Calculated properties

## Bi2Te2O7 (C2/m), -2% uniaxial strain along [100]
DSH results
calculated minimum direct band gap: 4.932 eV

## Ge4RuP4 (P1, no. 1), -3% biaxial strain in the (001) plane
hybrid DFT (HSE06) results
calculated minimum direct band gap: 1.952 eV
energy relative to the unstrained structure: 25.32 meV atom⁻¹
average in-plane normal stress (+ tensile, − compressive): -7.781 GPa

## ordered Al1.5In0.5SiO5 (Pnn2, no. 34)
r2SCAN0 results
calculated minimum direct band gap: 7.100 eV

## Cd2Zn2SSe3 (P3m1)
M05-2X results
calculated minimum direct band gap: 4.280 eV

## CaCd2Ga2N4 (Cm, no. 8), on the lattice of CaMg2Ga2N4
LMBJ results
calculated minimum direct band gap: 1.717 eV

## BaCaLa2O5 (Immm, no. 71)
hybrid DFT (HSE06) results
calculated minimum direct band gap: 3.945 eV

## CuNO3 (R-3c, no. 167)
PBEsol+U results
calculated minimum direct band gap: 1.493 eV

## Mg5SSe4 (Immm)
B1WC results
calculated minimum direct band gap: 2.802 eV

## Na2CsNbO4 (I-42m), -2% biaxial strain in the (001) plane
hybrid DFT (HSE06) results
calculated minimum direct band gap: 5.437 eV
energy relative to the unstrained structure: 3.828 meV atom⁻¹
average in-plane normal stress (+ tensile, − compressive): -1.699 GPa

## K2CdSnS4 (I-42m, no. 121), at 1.5 GPa
DFT (PBEsol) results
calculated minimum direct band gap: 2.220 eV

## TiSi3C4 (Amm2, no. 38), +2.25% uniaxial strain along [010], other dimensions held
DD-r2SCANH results
calculated minimum direct band gap: 2.422 eV

## Cd2BaP2 (I4/mmm, no. 139)
hybrid DFT (HSE06) results
calculated minimum direct band gap: 0.973 eV
lab value: Cd2BaP2 (P-3m1): band gap 1.51 eV (extrapolated with Varshni's formula, for 0 K, by photoluminescence)

## Ir4P4Te3S (R3)
HISS results
calculated minimum direct band gap: 2.684 eV

## ordered PtSe0.5S0.5 (Fmmm, no. 69), -1.5% uniaxial strain along [100]
OFR2 results
calculated minimum direct band gap: 0.175 eV

## Cd2GeSiP4 (I-4), at 3 GPa
DFT (r2SCAN) results
calculated minimum direct band gap: 1.607 eV

## SrGeNb2O8 (C2/m, no. 12), -3% biaxial strain in the (001) plane, other dimensions held
rev-vdW-DF2 results
calculated minimum direct band gap: 3.672 eV